Computed values

Within AM05, CaPb3Ga4O10 [P1, no. 1] is found to have a theoretical band gap of 1.46 eV.

Within mBJ, K2ZnZrS4 [P2/m, no. 10] is found to have a theoretical band gap of 1.43 eV.

Within MACE-MPA-0 (machine-learned potential), MgSn2Te3 [P-3m1] is found to have a volume of 31.0 Å³/atom.

Within optB86b-vdW, Cs2Fe4Se3S [Amm2, no. 38] is found to have a density of states within about 0.2 eV of the Fermi level of 0.405 states/eV per atom.

Within MACE-MPA-0 (machine-learned potential), In2GaAlSb3As [P1, no. 1] is found to have a longitudinal speed of sound in a polycrystal of 3.844 km/s, a transverse speed of sound in a polycrystal of 2.063 km/s and an elastic Debye temperature of 218.1 K.

As2SSe2 [R-3m] (-3% biaxial strain in the (0001) plane) was studied in HSE06+D3(BJ), where its volume equals 19.9 Å³/atom.

AlN [R3m, no. 160] was studied in PET-MAD-S 1.6 (machine-learned potential), where its volume equals 10.4 Å³/atom. In the lab, AlN (P63mc) shows a volume of 10.43 Å³/atom (diffraction).

Within r2SCAN meta-GGA, SrCa2Se3 [P-3m1] is found to have a volume of 27.7 Å³/atom.

Y2CoRu3P4 [C222, no. 21] was studied in PET-OMat-S (machine-learned potential), where its volume equals 15.2 Å³/atom.

InSbV2O8 [P2, no. 3] was studied in HSE06 hybrid DFT, where its formation energy equals -1.96 eV/atom.

Within HSE12s+SOC, SrCu2Te2 [I4/mmm, no. 139] is found to have a theoretical band gap of 1.07 eV.

Within r2SCAN meta-GGA, NiCu3 [Cmmm, no. 65] is found to have an electron-phonon coupling constant λ of 0.095 and an electrons' mean free path at 300 K of 30.36 nm.

VTeSe [P2/m, no. 10] was studied in PBEsol+SOC, where its theoretical band gap equals 0.00 eV.

Within PBEsol+D3, In4Al4PAs7 [R3m] (remark: doubtful: it includes the strain energy of another functional's geometry) is found to have a formation energy of -0.31 eV/atom.

W (under uniaxial strain of +0.5% in the [111] direction) was studied in optB86b-vdW, where its density of states within about 0.2 eV of the Fermi level equals 0.461 states/eV per atom, its mean Fermi velocity equals 8.192 10⁵ m/s, its Drude plasma energy (mean over directions) equals 7.711 eV, its Drude plasma energy (in the basal plane) equals 7.706 eV, its Drude plasma energy (along c) equals 7.722 eV and its resistivity times mean free path, ρλ (mean over directions) equals 8.126 10⁻¹⁶ Ω m². Experiment gives W (Im-3m) a product of resistivity and mean free path of 10.1 10⁻¹⁶ Ω m² (film, by Fuchs' model, Fuchs-Sondheimer fit of resistivity against thickness). Experiment gives unstrained W (Im-3m) a plasma energy of 6.41 eV (Drude fit by eye to infrared optical constants) and a plasma energy of 6.2 eV (295 K, Drude fit).

Within PET-MAD-S 1.6 (machine-learned potential), Pd3Cu2Ge [Cmmm, no. 65] (under uniaxial strain of -2% in the [010] direction) is found to have a volume of 13.6 Å³/atom.

Within r2SCAN meta-GGA, AlInWO6 [P312] (+1% biaxial strain in the (10-10) plane) is found to have a lowest optical phonon at the zone centre (negative if imaginary) of 114.8 cm⁻¹, a mean electronic relative permittivity of 5.275 and a long-wavelength refractive index (mean over directions) of 2.297.

Within PBEsol+DMFT, V2GeN [P63/mmc] is found to have a theoretical band gap of 0.00 eV. In the lab, it shows a band gap of 0 eV (metallic, no gap).

Within PET-OMat-S (machine-learned potential), Zn4SSe2Te [R3m, no. 160] is found to have a lowest optical phonon at the zone centre (negative if imaginary) of 37.65 cm⁻¹.

SrMgPt2Si2 [P-3m1, no. 164] was studied in HSE06 hybrid DFT, where its theoretical band gap equals 0.00 eV.

Within r2SCAN meta-GGA, CaAg4Sb2 [R-3m, no. 166] is found to have an elastic constant C33 of 79.56 GPa, an elastic constant C44 of 11.30 GPa, a Poisson's ratio (Hill average) of 0.379, a longitudinal speed of sound in a polycrystal of 3.268 km/s, a transverse speed of sound in a polycrystal of 1.442 km/s and an elastic Debye temperature of 172.0 K.

Within DFT (PBEsol), HfO2 [Pca21] (-4.5% uniaxial strain along [001]) is found to have an energy relative to the unstrained cell of 23.13 meV/atom and a uniaxial stress, positive in tension of -14.04 GPa.

Within DD-RSH-CAM, Cd3ZnS3Se [R3m, no. 160] is found to have a theoretical band gap of 2.62 eV.

Ge2Sn2S3Se [R3m, no. 160] (+3.38% shear, axes [1-100] and [0001]) was studied in rev-vdW-DF2 (remark: without LO-TO splitting), where its highest zone-center phonon equals 243 cm-1.

Al2PBi [I-42d, no. 122] (under uniaxial strain of -1.5% in the [001] direction) was studied in r2SCAN meta-GGA, where its mean transverse strain equals 0.510 %.

Within r2SCAN meta-GGA, Mg2Co3As [R-3m] is found to have a lowest optical phonon at the zone centre (negative if imaginary) of 151.8 cm⁻¹.

Sc2HfO2 [Immm, no. 71] was studied in HSE06 hybrid DFT, where its elastic Debye temperature equals 490.0 K.

Within r2SCAN meta-GGA, ZnCdSSe [Cm, no. 8] is found to have a formation energy of -0.84 eV/atom.

Within PET-MAD-S 1.6 (machine-learned potential), RbMgP [P4/nmm] is found to have an elastic constant C44 of 15.54 GPa, a Poisson's ratio (Hill average) of 0.205, a longitudinal speed of sound in a polycrystal of 4.436 km/s, a transverse speed of sound in a polycrystal of 2.702 km/s and an elastic Debye temperature of 297.1 K.

AlPtS2 [R-3m, no. 166] was studied in DFT (PBEsol), where its elastic constant C13 equals 65.32 GPa, its elastic constant C33 equals 457.4 GPa, its elastic constant C44 equals 24.16 GPa, its Drude plasma energy (mean over directions) equals 3.999 eV, its Drude plasma energy (in the basal plane) equals 4.421 eV and its Drude plasma energy (along c) equals 2.979 eV.

Within HISS, CoInO4 [P21/c, no. 14] is found to have a volume of 10.0 Å³/atom.

Bi3GaO [Pm-3m] was studied in DFT (PBEsol), where its lowest optical phonon at the zone centre (negative if imaginary) equals -38.99 cm⁻¹.